{"compound": "tetragonal ordered Cs1.5Rb0.5Se", "space_group": "P-4m2", "method": "SevenNet-0+D3(BJ) (machine-learned potential)", "V/N [Å3/atom]": 47.8}
{"compound": "trigonal AuAgCl6", "space_group": "P312", "system": "at 0.5 GPa", "method": "DFT-PBEsol", "V/N [Å3/atom]": 22.3}
{"compound": "orthorhombic CTe2", "space_group": "Pbcn", "system": "at 0.5 GPa", "method": "r2SCAN+D3(BJ)", "V/N [Å3/atom]": 32.8}
{"compound": "monoclinic ordered Y2HfAs2.5P0.5", "space_group": "Cm", "system": "-1.2% uniaxial strain along [010]", "method": "DFT-PBEsol", "V/N [Å3/atom]": 21.6}
{"compound": "tetragonal Zn2OS", "space_group": "I-42d", "method": "PET-MAD-S 1.6 (machine-learned potential)", "V/N [Å3/atom]": 15.2}
{"compound": "rhombohedral ordered Sr0.25Ca0.75HfSb2", "space_group": "R-3m", "method": "DFT (r2SCAN)", "V/N [Å3/atom]": 28.6}
{"compound": "FeNiAs", "space_group": "P-62m", "method": "DFT-PBEsol", "V/N [Å3/atom]": 11.9}
{"compound": "orthorhombic Hf3Fe", "space_group": "Cmcm", "system": "+3% biaxial strain in the (001) plane", "method": "DFT (r2SCAN)", "V/N [Å3/atom]": 19.5}
{"compound": "cubic Ni7Mg", "space_group": "Fm-3m", "system": "-1% biaxial strain in the (001) plane", "method": "PET-OMat-S (machine-learned potential)", "V/N [Å3/atom]": 11.2}
{"compound": "tetragonal TiSiO4", "space_group": "I-4m2", "method": "DFT-PBEsol", "V/N [Å3/atom]": 10.1}
{"compound": "tetragonal VMn2Si", "space_group": "P4/mmm", "method": "DFT (r2SCAN)", "remark": "doubtful", "V/N [Å3/atom]": 11.2}
{"compound": "Mn3Co4Ga", "space_group": "P4/mmm", "method": "DFT (r2SCAN)", "V/N [Å3/atom]": 11.5}
{"compound": "Cs3AuGe4", "space_group": "Pmmn", "system": "-1% uniaxial strain along [010]", "method": "DFT-PBEsol", "V/N [Å3/atom]": 35.1, "experimental value": "unstrained Cs3AuGe4 (Pmmn): volume = 35.69 Å³/atom (diffraction)"}
{"compound": "rhombohedral W2Ti3Hf2N7", "space_group": "R3m", "method": "r2SCAN+rVV10", "V/N [Å3/atom]": 10.2}
{"compound": "tetragonal Ag2CuSn", "space_group": "P4/mmm", "method": "DFT-PBEsol", "V/N [Å3/atom]": 16.8}
{"compound": "Ti2AuAl", "space_group": "I4/mmm", "method": "DFT (LDA)", "V/N [Å3/atom]": 15.4}